{"compound": "delafossite CuRhO2", "method": "HSE06 hybrid DFT", "computed band gap [eV]": 2.30, "expt.": "optical gap = 1.9 eV (roughly, at an unstated temperature, by diffuse reflectance, on a powder)"}
{"compound": "cubic Lu3Al", "space_group": "#221", "method": "anisotropic Eliashberg theory in PBEsol", "superconducting temperature by anisotropic Eliashberg theory [K]": 0.3}
{"compound": "rhombohedral NaScS2", "space_group": "#166", "method": "r²SCAN+rVV10", "magnetic moment [μB per atom]": 0.00}
{"compound": "Fe3Ge", "space_group": "Pm-3m", "method": "DFT (PBEsol)", "mean spin polarisation of a current that phonons alone scatter [%]": 37, "largest spin polarisation along any direction of a current that phonons alone scatter [%]": 37, "size of the mean spin polarisation of a current that phonons alone scatter [%]": 37, "phonon-limited resistivity at 300 K along the best direction [μΩ cm]": 23.71}
{"compound": "tetragonal Ba2SiP4", "space_group": "#122", "method": "HSE06 hybrid DFT", "computed band gap [eV]": 1.53}
{"compound": "triclinic BGGS", "space_group": "#1", "method": "r²SCAN, of the electrons alone, at long wavelengths", "birefringence": 0.074, "refractive index": 2.328}
{"compound": "TiNi3-type ThPd3", "method": "r2SCAN meta-GGA", "magnetic moment [μB per atom]": 0.00}
{"compound": "Ir4PtBe7", "space_group": "P4/mmm", "method": "r²SCAN+rVV10", "formation energy [eV per atom]": -0.62}